Relaxed structures from a DFT study of Pd on Ti's site in TiO2 (I41/amd)

They can include metastable forms and reference structures, such as a clean host or a free molecule. Learned potentials proposed many of the starting structures, and made any amorphous part.

A periodic cell (O96PdTi47, charge -4), relaxed in r2SCAN:
144
Lattice="0 -7.5551 9.58 0 7.5551 9.58 -11.3326 -7.5551 0" pbc="T T T"
O -3.775 -2.829 0.786
Ti -0.012 -0.856 1.145
Ti -7.646 -4.712 1.251
O -5.66 -4.699 1.615
O -1.911 -0.897 1.593
O -7.521 -4.688 3.227
O -3.768 -4.718 3.192
O -3.786 -0.94 3.174
O -0.015 -0.898 3.19
Ti -9.552 -4.72 3.512
Ti -9.463 -8.471 3.584
Ti -5.692 -4.703 3.582
Ti -1.886 -0.933 3.593
O -9.411 -6.605 4.01
O -5.661 -6.598 3.999
O -5.635 -2.818 4.017
O -1.895 -2.824 3.991
O -1.986 0.916 4.069
O -9.43 -8.482 5.566
O -9.388 -4.715 5.645
O -5.68 -4.709 5.593
O -1.878 -4.716 5.583
O -5.677 -0.931 5.59
O -1.907 -0.95 5.594
O -1.975 2.832 5.628
Ti -9.452 -10.357 5.974
Ti -9.457 -6.567 5.981
Ti -5.669 -6.591 5.988
Ti -9.444 -2.848 5.972
Ti -5.654 -2.825 6
Ti -1.861 -2.827 5.994
Ti -1.916 0.952 6.002
O -11.325 -10.322 6.343
O -7.556 -6.623 6.4
O -3.784 -6.592 6.389
O -7.548 -2.805 6.402
O -3.784 -2.838 6.396
O -3.807 0.917 6.413
O -0.013 0.96 6.383
O -0.005 4.717 6.375
O -9.419 -10.291 7.926
O -9.45 -6.621 7.982
O -5.676 -6.595 7.962
O -1.898 -6.614 7.981
O -9.443 -2.821 7.973
O -5.663 -2.84 7.988
O -1.9 -2.794 7.953
O -5.685 0.963 7.983
O -1.922 1.006 7.988
O -1.901 4.695 7.972
O -11.316 -12.239 8.447
Ti -11.305 -10.411 8.405
Ti -7.568 -10.39 8.392
Ti -7.565 -6.607 8.38
Ti -3.782 -6.607 8.378
Ti -7.562 -2.823 8.38
Ti -3.756 -2.845 8.39
Ti -3.795 0.946 8.396
Ti -7.577 0.967 8.388
Ti -0.02 0.951 8.388
Ti -0.005 4.752 8.387
Ti -11.329 -14.056 8.476
O -0.041 6.587 8.748
O -7.542 -8.486 8.804
O -3.759 -8.509 8.768
O -7.573 -4.714 8.785
O -3.741 -4.725 8.795
O -7.549 -0.937 8.79
O -3.79 -0.942 8.794
O -0.147 -0.876 8.751
O -3.813 2.838 8.793
O -0.009 2.851 8.785
O -10.821 -10.211 10.244
O -11.261 -14.2 10.308
O -4.009 -6.653 10.322
O -7.612 -10.37 10.381
O -11.315 -6.579 10.362
O -7.505 -6.595 10.367
O -7.555 -2.826 10.369
O -3.751 -2.832 10.38
O -7.54 0.948 10.37
O -3.783 0.949 10.38
O -0.001 4.729 10.364
Ti -11.31 -8.496 10.747
Ti -7.565 -8.488 10.789
Ti -3.794 -8.493 10.77
Ti -3.748 -4.759 10.818
Ti -7.549 -4.716 10.786
Pd -0.851 -4 10.773
Ti -3.763 -0.96 10.783
Ti -7.563 -0.933 10.78
Ti -3.803 2.835 10.787
Ti -0.007 2.864 10.759
O -5.685 -8.558 11.205
O -9.407 -8.32 11.228
O -9.446 -4.718 11.184
O -5.688 -4.71 11.199
O -9.443 -0.955 11.183
O -5.671 -0.952 11.19
O -1.887 -0.96 11.182
O -1.892 2.837 11.184
O -9.406 -12.326 11.254
O -2.096 -5.401 11.352
O -11.33 -8.512 12.771
O -7.546 -8.5 12.795
O -7.574 -4.713 12.77
O -3.837 -4.543 12.806
O -7.56 -0.912 12.761
O -3.781 -0.944 12.771
O -0.004 2.85 12.767
O -0.025 -4.755 13.141
Ti -1.853 -4.75 13.149
Ti -9.446 -8.486 13.186
Ti -5.665 -8.49 13.181
Ti -9.451 -4.708 13.171
Ti -5.655 -4.69 13.171
Ti -1.876 -0.954 13.183
Ti -5.671 -0.924 13.166
Ti -1.892 2.832 13.172
O -9.437 -10.374 13.58
O -9.453 -6.594 13.59
O -5.653 -6.594 13.578
O -9.445 -2.816 13.56
O -5.745 -2.799 13.595
O -1.908 -2.813 13.604
O -1.886 0.947 13.578
O -9.427 -8.491 15.166
O -9.449 -4.705 15.166
O -5.662 -4.705 15.172
O -5.66 -0.923 15.166
O -1.908 -0.936 15.169
Ti -9.488 -6.601 15.576
Ti -5.69 -6.59 15.57
Ti -1.891 -2.86 15.555
Ti -5.678 -2.811 15.571
Ti -1.865 0.937 15.584
O -0.002 0.913 15.922
O -7.56 -6.589 15.975
O -7.548 -2.827 15.969
O -3.795 -2.807 15.977
O -9.442 -6.637 17.55
O -5.678 -2.819 17.565
Ti -3.774 -2.832 17.957
O -7.591 -4.706 18.366

A periodic cell (O96PdTi47, charge -3, atomic moments summing to 1 μB), relaxed in r2SCAN:
144
Lattice="0 -7.5551 9.58 0 7.5551 9.58 -11.3326 -7.5551 0" pbc="T T T"
O -3.773 -2.83 0.798
Ti -7.541 -4.724 1.247
O -5.627 -4.72 1.623
O -1.895 -0.95 1.605
O -7.484 -4.724 3.24
O -3.75 -4.721 3.196
O -3.779 -0.929 3.19
O 0 -0.923 3.187
Ti -9.458 -8.487 3.596
Ti -9.522 -4.717 3.588
Ti -5.67 -4.717 3.613
Ti -5.667 -0.94 3.598
Ti -1.876 -0.936 3.596
O -0.001 2.875 3.916
O -9.42 -6.609 4.004
O -5.634 -6.614 4.017
O -5.633 -2.823 4.016
O -1.886 -2.826 3.997
O -1.913 0.944 4.003
O -9.429 -8.488 5.578
O -5.67 -4.718 5.607
O -1.883 -4.719 5.591
O -5.667 -0.942 5.59
O -1.901 -0.935 5.578
O -9.271 -4.721 5.651
O -2.062 2.833 5.65
Ti -9.463 -10.367 5.988
Ti -9.429 -6.576 5.988
Ti -5.654 -6.611 5.999
Ti -9.428 -2.849 5.989
Ti -5.651 -2.827 5.999
Ti -1.864 -2.822 5.989
Ti -5.681 0.944 5.999
Ti -1.903 0.967 5.991
O 0.001 -2.772 6.336
O -7.533 -6.659 6.41
O -11.331 -6.561 6.367
O -3.776 -6.609 6.399
O -7.533 -2.781 6.411
O -3.776 -2.829 6.399
O -3.8 0.897 6.41
O -0.002 4.671 6.365
O -9.438 -10.346 7.966
O -9.432 -6.597 7.97
O -5.657 -6.597 7.99
O -1.896 -6.649 7.966
O -9.432 -2.846 7.969
O -5.657 -2.842 7.99
O -1.893 -2.792 7.964
O -5.676 0.957 7.989
O -1.901 0.957 7.969
O -1.901 4.706 7.969
O -11.331 -12.278 8.41
Ti -11.33 -10.455 8.408
Ti -7.569 -10.403 8.391
Ti -11.331 -6.618 8.372
Ti -7.55 -6.617 8.387
Ti -3.764 -6.594 8.391
Ti -0.003 -6.552 8.405
Ti -7.55 -2.833 8.386
Ti -3.762 -2.839 8.39
Ti -3.784 0.945 8.386
Ti -7.571 0.952 8.39
Ti -0.001 4.723 8.368
O 0.001 -0.895 8.735
O -0.002 6.558 8.731
O -7.546 -8.499 8.797
O -3.785 -8.498 8.797
O -7.553 -4.723 8.793
O -3.754 -4.718 8.794
O -7.546 -0.948 8.797
O -3.787 -0.939 8.797
O -3.781 2.836 8.793
O 0.001 2.832 8.781
O -11.33 -14.256 10.279
O -0.003 -2.75 10.284
O -7.531 -10.385 10.376
O -7.559 -6.612 10.377
O -3.808 -6.613 10.374
O -7.56 -2.834 10.377
O -3.801 -2.825 10.375
O -7.529 0.938 10.374
O -3.776 0.946 10.376
O 0 0.96 10.356
O -0.001 4.703 10.353
Ti 0 -0.966 10.729
Ti -0.001 6.622 10.727
Ti -7.559 -8.505 10.784
Ti -3.774 -8.493 10.784
Ti -7.566 -4.723 10.789
Ti -3.793 -4.72 10.826
Ti -7.56 -0.942 10.784
Ti -3.775 -0.945 10.785
Ti -3.768 2.836 10.789
Ti -0.001 2.83 10.759
Pd -0.001 -4.74 11.137
O -9.439 -8.494 11.187
O -5.666 -8.502 11.194
O -9.452 -4.722 11.19
O -5.707 -4.719 11.203
O -9.439 -0.953 11.186
O -5.668 -0.947 11.194
O -1.895 -0.936 11.188
O -1.881 2.831 11.189
O -9.327 -12.279 11.269
O -2.008 -4.73 11.269
O -7.552 -8.498 12.769
O -7.584 -4.721 12.777
O -3.85 -4.721 12.82
O -0.001 -0.981 12.772
O -7.555 -0.93 12.77
O -3.782 -0.941 12.769
O -0.001 2.836 12.771
Ti -9.457 -8.507 13.177
Ti -9.452 -4.719 13.183
Ti -5.665 -4.718 13.193
Ti -1.814 -4.723 13.168
Ti -1.878 -0.955 13.177
Ti -5.668 -0.94 13.178
Ti -1.882 2.832 13.182
O -9.385 -10.38 13.586
O -9.452 -6.615 13.579
O -5.7 -6.614 13.597
O -9.447 -2.825 13.579
O -5.7 -2.823 13.596
O -1.948 -2.827 13.586
O -1.883 0.939 13.579
O -9.437 -8.505 15.161
O -9.45 -4.721 15.171
O -5.663 -4.719 15.187
O -1.899 -0.952 15.161
O -5.667 -0.942 15.17
Ti -9.468 -6.616 15.569
Ti -1.904 -2.862 15.566
Ti -5.679 -2.827 15.579
Ti -1.87 0.928 15.567
O -0.001 0.888 15.918
O -7.558 -6.612 15.978
O -7.556 -2.832 15.98
O -3.8 -2.78 15.991
O -9.439 -6.652 17.544
O -5.676 -2.843 17.571
Ti -3.782 -2.826 17.967
O -7.579 -4.724 18.373

A periodic cell (O96PdTi47, charge -1, atomic moments summing to 1 μB), relaxed in r2SCAN:
144
Lattice="0 -7.5551 9.58 0 7.5551 9.58 -11.3326 -7.5551 0" pbc="T T T"
O -3.779 -2.834 0.784
Ti -7.523 -4.725 1.191
O -5.631 -4.721 1.62
O -1.899 -0.973 1.614
O -7.51 -4.727 3.214
O -3.756 -4.724 3.193
O 0.001 -0.952 3.197
O -3.78 -0.943 3.189
Ti -9.441 -8.5 3.595
Ti -9.411 -4.72 3.564
Ti -5.641 -4.724 3.602
Ti -5.665 -0.945 3.596
Ti -1.888 -0.949 3.595
O -9.427 -6.614 3.992
O -5.646 -6.614 4.005
O -5.648 -2.832 4.005
O -1.886 -2.837 4.006
O -1.902 0.938 3.992
O -9.446 -8.495 5.585
O -9.441 -4.72 5.575
O -5.651 -4.723 5.591
O -1.884 -4.724 5.592
O -5.667 -0.945 5.586
O -1.887 -0.945 5.584
O -1.895 2.83 5.575
Ti -9.451 -10.383 5.994
Ti -9.44 -6.602 5.977
Ti -5.66 -6.613 5.99
Ti -9.44 -2.837 5.978
Ti -5.66 -2.833 5.99
Ti -1.883 -2.833 5.994
Ti -5.672 0.943 5.99
Ti -1.892 0.948 5.977
O -7.549 -6.608 6.388
O -3.774 -6.612 6.395
O -7.549 -2.835 6.388
O -3.774 -2.829 6.394
O 0 -2.833 6.395
O -3.783 0.947 6.388
O 0 0.956 6.373
O 0 4.711 6.373
O -9.441 -10.379 7.981
O -9.439 -6.6 7.963
O -5.667 -6.616 7.973
O -1.891 -6.624 7.98
O -9.44 -2.847 7.963
O -5.667 -2.831 7.974
O -1.892 -2.822 7.979
O -5.665 0.939 7.974
O -1.892 0.955 7.963
O -1.893 4.708 7.962
Ti -7.556 -10.39 8.382
Ti -11.331 -6.599 8.361
Ti -7.556 -6.613 8.377
Ti -3.776 -6.61 8.382
Ti -7.556 -2.838 8.378
Ti -3.776 -2.828 8.384
Ti 0 -2.804 8.41
Ti -7.555 0.939 8.384
Ti -3.776 0.948 8.378
Ti -0.001 4.709 8.361
O -11.331 -8.464 8.755
O -7.557 -8.498 8.785
O -3.773 -8.503 8.785
O -11.331 -4.723 8.769
O -7.553 -4.726 8.786
O -3.783 -4.72 8.778
O 0.001 -4.723 8.79
O -7.556 -0.953 8.786
O -3.773 -0.937 8.786
O -3.777 2.835 8.786
O 0 6.574 8.754
O -11.325 -14.282 10.345
O -0.007 -2.719 10.345
O 0 0.969 10.348
O -0.001 4.695 10.348
O -7.523 -10.379 10.361
O -7.554 -6.611 10.364
O -3.811 -6.621 10.361
O -7.553 -2.84 10.364
O -3.807 -2.819 10.362
O -7.527 0.929 10.362
O -3.78 0.95 10.364
Ti -7.551 -8.5 10.777
Ti -3.779 -8.501 10.777
Ti -7.566 -4.726 10.777
Ti -3.808 -4.72 10.771
Pd 0.001 -4.723 10.779
Ti -11.331 -0.975 10.783
Ti -7.552 -0.952 10.778
Ti -3.779 -0.938 10.778
Ti 0.001 -0.916 10.784
Ti -3.765 2.836 10.777
Ti 0.001 2.832 10.771
O -9.327 -12.274 11.209
O -9.431 -8.471 11.194
O -5.665 -8.5 11.191
O -9.449 -4.722 11.191
O -5.701 -4.723 11.2
O -2.004 -4.726 11.208
O -9.43 -0.981 11.196
O -5.665 -0.945 11.191
O -1.9 -0.909 11.196
O -1.883 2.833 11.191
O -11.331 -8.495 12.777
O -7.55 -8.503 12.769
O -7.575 -4.723 12.773
O -3.821 -4.719 12.794
O 0.001 -4.722 12.769
O -7.55 -0.943 12.769
O -3.78 -0.949 12.769
O 0.001 2.832 12.768
Ti -1.921 -4.725 13.143
Ti -9.441 -8.496 13.175
Ti -9.451 -4.72 13.183
Ti -5.69 -4.721 13.182
Ti -5.665 -0.945 13.175
Ti -1.889 -0.945 13.175
Ti -1.88 2.831 13.183
O -9.425 -10.383 13.573
O -9.442 -6.608 13.586
O -5.68 -6.613 13.585
O -9.443 -2.834 13.587
O -5.682 -2.831 13.585
O -1.903 -2.831 13.573
O -1.885 0.944 13.587
O -9.447 -8.5 15.164
O -9.451 -4.72 15.171
O -5.683 -4.722 15.171
O -5.667 -0.945 15.167
O -1.888 -0.949 15.166
Ti -9.449 -6.612 15.574
Ti -5.673 -2.832 15.57
Ti -1.893 -2.843 15.557
Ti -1.882 0.938 15.574
O -7.558 -6.614 15.974
O -7.559 -2.83 15.975
O -3.784 -2.835 15.968
O 0.001 0.946 15.976
O -9.439 -6.625 17.559
O -5.665 -2.831 17.553
Ti -11.331 -6.64 17.99
Ti -3.776 -2.832 17.957
O -7.547 -4.725 18.358

A periodic cell (O96PdTi47, charge +1, atomic moments summing to 0.9 μB), relaxed in r2SCAN with forces of up to 0.12 eV/Å left:
144
Lattice="0 -7.5551 9.58 0 7.5551 9.58 -11.3326 -7.5551 0" pbc="T T T"
O -3.778 -2.832 0.784
Ti -7.51 -4.724 1.141
Ti -0.001 -0.972 1.232
O -5.649 -4.719 1.604
O -1.896 -0.958 1.612
O -7.517 -4.725 3.188
O -3.76 -4.723 3.181
O 0 -0.965 3.195
O -3.778 -0.926 3.193
Ti -9.436 -8.505 3.59
Ti -9.306 -4.723 3.604
Ti -5.612 -4.723 3.603
Ti -1.897 -0.951 3.595
Ti -5.666 -0.944 3.595
O -9.489 -6.598 3.978
O -5.647 -6.61 3.998
O -5.65 -2.835 3.999
O -1.89 -2.836 4.007
O -1.842 0.956 3.98
O -9.445 -8.49 5.578
O -9.421 -4.721 5.574
O -5.655 -4.722 5.581
O -1.888 -4.724 5.586
O -5.668 -0.944 5.582
O -1.892 -0.94 5.578
O -1.916 2.832 5.575
Ti -9.445 -10.387 5.994
Ti -9.442 -6.615 5.993
Ti -5.663 -6.614 5.986
Ti -9.447 -2.831 5.99
Ti -5.667 -2.831 5.988
Ti -1.89 -2.834 5.993
Ti -5.665 0.942 5.989
Ti -1.884 0.942 5.99
O -7.559 -6.608 6.383
O -3.776 -6.619 6.392
O -7.557 -2.834 6.388
O -3.776 -2.823 6.396
O -0.001 -2.837 6.409
O -3.775 0.946 6.389
O -0.001 0.956 6.393
O 0 4.712 6.392
O -9.444 -10.386 7.978
O -9.447 -6.619 7.967
O -5.666 -6.616 7.969
O -1.888 -6.613 7.979
O -9.447 -2.831 7.969
O -5.667 -2.831 7.972
O -1.888 -2.833 7.983
O -5.666 0.94 7.973
O -1.886 0.939 7.971
O -1.886 4.725 7.968
Ti -7.558 -10.375 8.375
Ti -7.551 -6.613 8.377
Ti -3.775 -6.624 8.376
Ti -7.554 -2.837 8.378
Ti -3.779 -2.816 8.38
Ti -0.004 -2.815 8.394
Ti -7.554 0.927 8.378
Ti -3.779 0.947 8.378
Ti -0.001 0.944 8.379
Ti 0.001 4.721 8.379
O -11.33 -12.277 8.838
O -7.556 -8.496 8.785
O -3.773 -8.504 8.785
O -11.331 -4.723 8.788
O -7.56 -4.725 8.781
O -3.788 -4.721 8.778
O -7.557 -0.953 8.785
O 0 -0.953 8.809
O -3.773 -0.937 8.786
O -3.771 2.835 8.781
O 0 6.618 8.808
O -11.33 -14.192 10.395
O -7.532 -10.385 10.358
O -7.557 -6.613 10.363
O -3.803 -6.615 10.359
O -7.558 -2.836 10.366
O -3.803 -2.826 10.362
O -0.004 -2.808 10.395
O -7.532 0.937 10.361
O -3.777 0.947 10.367
O 0.001 0.945 10.374
O -0.003 4.72 10.373
Ti -3.824 -4.721 10.722
Ti -11.331 -8.472 10.812
Ti -7.55 -8.501 10.775
Ti -3.782 -8.499 10.776
Ti -7.572 -4.725 10.763
Pd -0.001 -4.722 10.83
Ti -7.551 -0.949 10.775
Ti -3.781 -0.94 10.776
Ti -3.762 2.835 10.763
Ti 0 2.833 10.779
O -9.383 -12.276 11.194
O -9.436 -8.485 11.191
O -5.666 -8.499 11.189
O -9.45 -4.721 11.187
O -5.685 -4.724 11.184
O -1.95 -4.724 11.194
O -9.437 -0.96 11.191
O -5.666 -0.944 11.188
O -1.895 -0.926 11.191
O -1.883 2.834 11.187
O 0 -4.72 12.746
O -7.555 -8.517 12.772
O -7.574 -4.722 12.762
O -3.816 -4.721 12.768
O -3.777 -0.965 12.772
O -7.555 -0.927 12.771
O 0 -0.925 12.774
O -0.001 2.833 12.767
Ti -9.435 -8.492 13.174
Ti -9.456 -4.718 13.181
Ti -5.721 -4.721 13.184
Ti -2.026 -4.721 13.183
Ti -5.667 -0.945 13.174
Ti -1.897 -0.938 13.17
Ti -1.878 2.83 13.181
O -9.486 -10.398 13.559
O -9.441 -6.607 13.586
O -5.68 -6.608 13.579
O -9.443 -2.831 13.585
O -5.684 -2.834 13.578
O -1.843 -2.847 13.557
O -1.887 0.942 13.585
O -9.442 -8.504 15.157
O -9.447 -4.72 15.167
O -5.679 -4.722 15.163
O -1.892 -0.953 15.156
O -5.668 -0.945 15.161
Ti -9.442 -6.611 15.573
Ti -5.669 -2.83 15.567
Ti -1.889 -2.83 15.573
Ti -1.887 0.943 15.574
O -7.556 -6.617 15.975
O -7.557 -2.824 15.972
O -3.775 -2.833 15.965
O 0.001 0.95 15.99
O -5.666 -2.83 17.549
O -9.444 -6.614 17.561
Ti -11.329 -6.63 17.973
Ti -3.783 -2.832 17.957
O -7.545 -4.724 18.357

A periodic cell (O96PdTi47, charge +3, atomic moments summing to 0.9 μB), relaxed in r2SCAN:
144
Lattice="0 -7.5551 9.58 0 7.5551 9.58 -11.3326 -7.5551 0" pbc="T T T"
O -3.774 -2.835 0.779
Ti -7.431 -4.725 1.116
Ti -0.004 -1.001 1.266
O -5.633 -4.722 1.591
O -1.897 -0.974 1.615
O -7.535 -4.724 3.149
O -3.765 -4.724 3.181
O -0.002 -0.983 3.197
O -3.781 -0.926 3.19
Ti -9.428 -8.51 3.589
Ti -9.3 -4.724 3.645
Ti -5.607 -4.726 3.613
Ti -1.909 -0.956 3.593
Ti -5.667 -0.946 3.595
O -9.51 -6.598 3.96
O -5.66 -6.611 3.996
O -5.66 -2.838 3.996
O -1.896 -2.84 4.007
O -1.819 0.954 3.962
O -9.432 -8.489 5.577
O -9.388 -4.722 5.561
O -5.639 -4.725 5.579
O -1.865 -4.727 5.587
O -5.664 -0.947 5.577
O -1.902 -0.936 5.579
O -1.93 2.83 5.556
Ti -9.448 -10.395 5.98
Ti -9.435 -6.627 5.999
Ti -5.658 -6.622 5.986
Ti -9.444 -2.821 5.995
Ti -5.667 -2.829 5.985
Ti -1.894 -2.841 5.978
Ti -5.659 0.937 5.983
Ti -1.881 0.936 5.99
O -11.329 -6.582 6.389
O -7.549 -6.609 6.384
O -3.763 -6.629 6.4
O -11.33 -2.865 6.388
O -7.552 -2.84 6.384
O -3.765 -2.823 6.401
O -0.001 -2.778 6.401
O -3.777 0.952 6.38
O -9.461 -10.468 7.997
O -9.444 -6.612 7.962
O -5.665 -6.633 7.974
O -1.871 -6.54 7.996
O -1.875 -2.908 7.998
O -9.447 -2.835 7.962
O -5.668 -2.816 7.975
O -5.662 0.921 7.974
O -1.882 0.948 7.96
O -1.884 4.716 7.96
Ti -7.556 -10.375 8.369
Ti -7.546 -6.613 8.375
Ti -3.781 -6.626 8.375
Ti -7.553 -2.837 8.374
Ti -3.788 -2.819 8.377
Ti -0.006 -2.699 8.367
Ti -7.545 0.927 8.37
Ti -3.777 0.945 8.371
Ti 0 0.979 8.368
Ti -0.003 4.685 8.367
O -11.329 -8.474 8.793
O -7.58 -8.507 8.784
O -3.747 -8.498 8.78
O -11.327 -4.723 8.79
O -7.558 -4.725 8.779
O -3.831 -4.724 8.773
O -0.004 -4.723 8.827
O -7.58 -0.942 8.783
O -3.748 -0.946 8.779
O -3.769 2.833 8.777
O 0.001 6.583 8.793
O -7.584 -10.392 10.374
O -0.004 -6.659 10.374
O -7.556 -6.614 10.361
O -3.773 -6.615 10.37
O -7.557 -2.836 10.361
O -3.772 -2.831 10.369
O -0.007 -2.788 10.375
O -7.581 0.944 10.374
O -3.774 0.945 10.358
O 0.001 0.954 10.37
O -0.002 4.709 10.37
Ti -3.865 -4.722 10.704
Pd -11.331 -12.278 10.781
Ti -7.556 -8.493 10.778
Ti -3.779 -8.508 10.774
Ti -11.326 -4.724 10.796
Ti -7.578 -4.727 10.758
Ti -7.557 -0.959 10.776
Ti -3.779 -0.935 10.773
Ti -0.002 -0.893 10.846
Ti -3.736 2.834 10.753
O -9.423 -12.278 11.1
O -1.906 -4.727 11.134
O -9.439 -8.473 11.195
O -5.669 -8.511 11.177
O -9.446 -4.723 11.189
O -5.686 -4.724 11.174
O -9.441 -0.974 11.194
O -5.669 -0.939 11.176
O -1.896 -0.918 11.194
O -1.879 2.83 11.19
O -11.319 -12.278 12.717
O -3.796 -4.724 12.741
O -7.555 -8.517 12.771
O -11.331 -4.723 12.771
O -7.564 -4.724 12.76
O -3.781 -0.967 12.769
O -7.556 -0.929 12.77
O -0.001 -0.91 12.777
Ti -9.428 -8.487 13.171
Ti -9.448 -4.721 13.179
Ti -5.72 -4.721 13.188
Ti -2.024 -4.722 13.2
Ti -5.668 -0.948 13.173
Ti -1.908 -0.94 13.171
Ti -1.882 2.829 13.181
O -9.509 -10.401 13.541
O -1.819 -2.85 13.541
O -9.437 -6.607 13.588
O -5.675 -6.61 13.577
O -9.438 -2.836 13.587
O -5.677 -2.836 13.577
O -1.894 0.943 13.586
O -9.43 -8.51 15.159
O -9.466 -4.721 15.167
O -5.694 -4.723 15.16
O -1.9 -0.96 15.158
O -5.665 -0.947 15.156
Ti -9.438 -6.606 15.561
Ti -5.67 -2.83 15.567
Ti -1.892 -2.83 15.574
Ti -1.883 0.943 15.559
O -11.331 -6.669 15.982
O -7.566 -6.626 15.982
O -7.57 -2.818 15.981
O -3.781 -2.844 15.961
O -9.458 -6.533 17.578
O -5.666 -2.812 17.556
Ti -11.331 -6.747 17.949
Ti -3.785 -2.833 17.953
O -7.481 -4.723 18.348

A periodic cell (O96PdTi47, charge -2), relaxed in r2SCAN:
144
Lattice="0 -7.5551 9.58 0 7.5551 9.58 -11.3326 -7.5551 0" pbc="T T T"
O -3.777 -2.833 0.794
Ti -7.564 -4.726 1.218
O -5.649 -4.723 1.608
O -1.894 -0.953 1.608
O -7.524 -4.726 3.197
O -3.768 -4.723 3.193
O -3.782 -0.948 3.185
O 0.001 -0.922 3.191
Ti -9.445 -8.491 3.595
Ti -9.502 -4.721 3.599
Ti -5.681 -4.723 3.593
Ti -5.666 -0.946 3.596
Ti -1.887 -0.941 3.596
O -11.331 -4.719 3.713
O -9.408 -6.615 4.003
O -5.657 -6.615 4.006
O -5.656 -2.832 4.006
O -1.884 -2.833 3.999
O -1.925 0.939 4.004
O -9.412 -8.493 5.577
O -9.335 -4.723 5.626
O -5.674 -4.723 5.589
O -1.864 -4.722 5.595
O -5.667 -0.946 5.585
O -1.92 -0.94 5.577
O -1.998 2.831 5.624
Ti -9.455 -10.375 5.986
Ti -9.437 -6.596 5.986
Ti -5.663 -6.612 5.991
Ti -9.432 -2.841 5.99
Ti -5.657 -2.835 5.992
Ti -1.87 -2.826 5.99
Ti -1.902 0.95 5.989
O -11.331 -10.282 6.346
O -7.541 -6.637 6.406
O -3.779 -6.603 6.395
O -7.54 -2.81 6.406
O -3.777 -2.841 6.395
O -3.794 0.919 6.406
O 0.001 0.958 6.373
O -0.002 4.706 6.373
O -9.439 -10.348 7.97
O -1.895 -6.654 7.969
O -9.438 -6.604 7.972
O -5.658 -6.599 7.983
O -9.437 -2.841 7.973
O -5.658 -2.846 7.983
O -1.893 -2.79 7.968
O -1.896 0.95 7.972
O -5.675 0.956 7.983
O -1.895 4.712 7.971
O -0.002 -4.722 8.255
Ti -11.328 -10.446 8.38
Ti -7.562 -10.394 8.386
Ti -7.552 -6.614 8.383
Ti -3.77 -6.606 8.385
Ti -0.003 -6.548 8.381
Ti -7.55 -2.838 8.383
Ti -3.767 -2.833 8.385
Ti -7.566 0.942 8.385
Ti -3.783 0.947 8.383
Ti 0 0.935 8.379
Ti 0 4.731 8.379
O -7.544 -8.497 8.792
O -3.787 -8.504 8.792
O -7.552 -4.725 8.791
O -3.745 -4.72 8.788
O -7.543 -0.952 8.792
O -3.789 -0.938 8.792
O 0.001 -0.914 8.777
O -3.78 2.835 8.792
O 0 2.832 8.79
O -0.003 6.578 8.777
O -11.33 -14.222 10.326
O -0.002 -2.78 10.326
O -7.543 -10.388 10.37
O -7.556 -6.614 10.373
O -3.791 -6.614 10.369
O -7.556 -2.837 10.373
O -3.787 -2.829 10.37
O -7.546 0.937 10.37
O -3.778 0.945 10.373
O 0 0.953 10.368
O -0.001 4.709 10.368
Ti -7.556 -8.505 10.779
Ti -3.776 -8.496 10.779
Ti -7.556 -4.725 10.785
Ti -3.767 -4.72 10.799
Pd 0.001 -4.724 10.781
Ti 0 -0.951 10.76
Ti -7.557 -0.946 10.779
Ti -3.777 -0.945 10.779
Ti -3.776 2.834 10.785
Ti 0 2.831 10.772
Ti 0 6.613 10.756
O -9.389 -12.277 11.227
O -9.438 -8.493 11.19
O -5.666 -8.501 11.189
O -9.446 -4.723 11.192
O -5.684 -4.723 11.187
O -1.943 -4.727 11.226
O -9.439 -0.956 11.188
O -5.667 -0.946 11.189
O -1.895 -0.936 11.189
O -1.887 2.831 11.192
O -7.55 -8.498 12.766
O -7.564 -4.724 12.772
O -3.807 -4.722 12.777
O 0 -0.973 12.772
O -7.55 -0.949 12.765
O -3.782 -0.942 12.765
O 0 2.831 12.771
Ti -9.444 -8.506 13.177
Ti -9.446 -4.721 13.178
Ti -5.649 -4.724 13.172
Ti -1.824 -4.727 13.179
Ti -1.888 -0.956 13.175
Ti -5.667 -0.946 13.176
Ti -1.885 2.829 13.179
O -9.403 -10.386 13.585
O -9.448 -6.614 13.579
O -5.675 -6.615 13.586
O -9.446 -2.831 13.58
O -5.675 -2.833 13.586
O -1.927 -2.831 13.583
O -1.885 0.939 13.581
O -9.415 -8.506 15.158
O -9.468 -4.724 15.175
O -5.661 -4.723 15.169
O -1.921 -0.953 15.157
O -5.667 -0.946 15.165
Ti -9.465 -6.62 15.569
Ti -5.677 -6.612 15.571
Ti -5.671 -2.835 15.571
Ti -1.898 -2.849 15.566
Ti -1.878 0.929 15.567
O -0.001 0.837 15.926
O -7.557 -6.607 15.976
O -7.554 -2.842 15.976
O -3.793 -2.81 15.986
O -9.44 -6.654 17.549
O -5.675 -2.847 17.564
Ti -3.781 -2.832 17.963
O -7.585 -4.726 18.368
